Calculated properties

1. aluminum(III) oxide (#148), +2% strain applied along the [0001] axis: PBEsol ε(0) 9.4 [measured: unstrained Al2O3 (α, R-3c): static permittivity 9.7]
2. B2 CoFe (#221): PBEsol E_form -0.03 eV per atom
3. SrAgCrF₇ (#5): r2SCAN highest spin moment of any atom 2.800 Bohr magnetons
4. Ba₂PdO₃ (#71), +3% equibiaxial strain in (001): WC density of states within about 0.2 eV of the Fermi energy 0.190 states/eV per atom
5. SrCo₂ZrO₆ (#123), external pressure of 12 GPa: optB88-vdW theoretical band gap 0.00 eV
6. Ba2HfO4 (I4/mmm): PBE atomic volume 16.9 Å3/atom
7. zirconium(IV) silicate (#216): PBEsol (remark: without LO-TO splitting) top zone-centre optical mode 1049 cm⁻¹ [measured: ZrSiO4 (zircon, tetragonal, I41/amd): highest zone-centre phonon 1008 cm⁻¹ (Raman spectroscopy)]
8. Zn3HgS4 (P3m1): HSE06@PBE theoretical band gap 1.85 eV
9. Ga₂SeS (#187), -1.5% equibiaxial strain in (0001): PBEsol+D3 wavenumber of the lowest-lying optical phonon at the Brillouin zone centre (negative if imaginary) 23.50 cm⁻¹
10. rock-salt InAs (Fm-3m), +0.8% biaxial strain in the (111) plane: r2SCAN density of states within about 0.2 eV of the Fermi energy 0.544 states/eV per atom, average Fermi velocity 7.922 10⁵ m/s, elastic strain energy 1.024 meV/atom, average in-plane normal stress (+ tensile, − compressive) 0.823 GPa
11. Al₂AsNO₈ (#16): PBE+D3(BJ) theoretical band gap 2.79 eV
12. BaSrNBr (#160), +2.4% strain applied along the [0001] axis: HSE06@PBE theoretical minimum direct band gap 2.690 eV